Calculated properties

We ran PBEsol on AuSn2Sb (space group R-3m) and found that its elastic stiffness coefficient c13 is 62.74 GPa, its elastic stiffness coefficient c33 is 86.15 GPa, its elastic stiffness coefficient c44 is 44.78 GPa, its VRH Poisson's ratio is 0.358, its isotropic aggregate V_P is 3.301 km/s and its transverse acoustic velocity v_T in polycrystalline form is 1.553 km/s.
We ran LDA on a Ti substitutional on Al (Ti_Al) in chalcopyrite silver aluminum telluride (1 in every 8 substituted) and found that its net spin magnetization integrated over the cell is 1 μB and its maximum site-projected spin moment is 0.948 μB.
When the (11-20) surface plane of intermetallic Au2In2SnBi (space group R3m, #160) (9.3 Å thick) is calculated with HSEsol (remark: doubtful: it includes the strain energy of another functional's geometry), the surface formation energy is 0.68 J m⁻².
When intermetallic Zr2Al (space group Cmcm, #63) is calculated with r2SCAN+SOC, the average DOS within approximately ±0.4 eV of the Fermi level is 0.870 states/eV per atom.
We ran r2SCAN+SOC on the (100) surface of Ag2ZnIn (space group I4/mmm) (4.1 Å film) (remark: doubtful) and found that its E_vac − E_F is 3.97 eV.
When the (10-11) surface plane of intermetallic Ca4Ga2Al (space group R-3m, #166) (8.7 Å thick) is calculated with r2SCAN, the surface formation energy is 0.86 J m⁻².
We ran r2SCAN on the (110) surface of vacancy-ordered double perovskite Rb2PdBr6 (space group Fm-3m) (10.9 Å film) and found that its E_vac − E_CBM is 5.86 eV.
When Mg5Bi (space group R32) is calculated with r2SCAN+D3(BJ)-ATM (remark: doubtful: it includes the strain energy of another functional's geometry), the ΔH_f is -0.02 eV atom⁻¹.
We ran PBEsol on a neutral Rb vacancy defect (v_Rb) (next to 4 Cu, 4 S and 1 Te) in Cu2Rb2STe (space group Amm2, #38) (36-atom supercell, referenced to the pure elements) and found that its E_f is 2.48 eV.
When Pb3S2I2 (space group C2/m, #12) is calculated with r2SCAN+SOC, the m_h* (harmonic average over directions) is 0.342 m_e.
When an As substitutional on C (As_C) in scandium carbide (Sc4C3) (space group I-43d, #220) (1 in every 12 substituted) is calculated with HSE06 (remark: doubtful), the net spin magnetization integrated over the cell is 0.000 μB and the maximum site-projected spin moment is 0.000 μB.
When a Ti substitutional on Sc (Ti_Sc) (site 1 of 3) in ordered Sc0.5Al0.5N (space group P4mm, #99) (1 in every 12 substituted) is calculated with PBEsol, the calculated E_gap (HOMO-LUMO) is 0.000 eV.
When the (110) surface of Tl2Cu2SnSe4 (space group Fmm2) (12.0 Å film) is calculated with LDA, the calculated lowest direct band-gap energy E_dir is 0.553 eV.
We ran HSE06 on Au8Ag3In2 (space group Cmmm) and found that its calculated E_g is 0.00 eV.
When C substituting for N (next to 6 Sc) in Sc3InN4 (space group Pm-3m) (6.25% C) is calculated with PBEsol (remark: doubtful: the moment doesn't fit the electron count, so bands are partly filled on this k-mesh), the net spin magnetization integrated over the cell is 0.544 μB and the maximum site-projected spin moment is 0.059 μB.
When the (100) surface plane of intermetallic Pd2Zn5 (space group P4/mbm, #127) (4.4 Å thick) is calculated with PBEsol, the E_vac − E_F is 4.21 eV.
When Bi substituting for Ag in AgInTe2 (space group I-42d) (1 in 8) is calculated with HSE06, the calculated largest gap near E_F is 1.040 eV and the calculated E_gap (HOMO-LUMO) is 0.000 eV. In the lab, undoped AgInTe2 (I-42d) shows a band gap of 0.96 eV.
When a (100) film of V5GaAl2 (about 9 Å thick ({110} on the underlying tetragonal axes)) is calculated with HSE06, the average DOS within approximately ±0.2 eV of the Fermi level is 0.491 states/eV per atom.
When the (10-11) surface of Na2ThAs2 (space group P-3m1) (13.7 Å film) is calculated with HSE06, the calculated E_g is 0.58 eV.
When the (10-10) surface plane of gallium aluminum carbide (GaAl2C) (space group P63/mmc, #194) (7.9 Å thick) is calculated with GAM, the average DOS within approximately ±0.2 eV of the Fermi level is 0.206 states/eV per atom.
When InGaCu2Co2Ti2 (space group P-4m2, #115) is calculated with SOGGA, the mean atomic volume is 13.1 Å³ per atom.
When Au substituting for Zn in TiCu4ZnAl2 (space group P4/mmm) (1 in 4) is calculated with r2SCAN, the average DOS within approximately ±0.4 eV of the Fermi level is 0.403 states/eV per atom.
We ran rMS-RPBEl on PrGeSi (space group Imma) (remark: doubtful: it includes the strain energy of another functional's geometry) and found that its ΔH_f is -0.69 eV atom⁻¹.
We ran PBEsol on intermetallic Ti4Cu3Ag3 (space group Amm2, #38) (remark: not the ground state; doubtful: the cell and its end members may not have kept one structure) and found that its mixing energy relative to Ti2Cu3 and Ti2Ag3 in the I4/mmm structure is 49.55 meV atom⁻¹.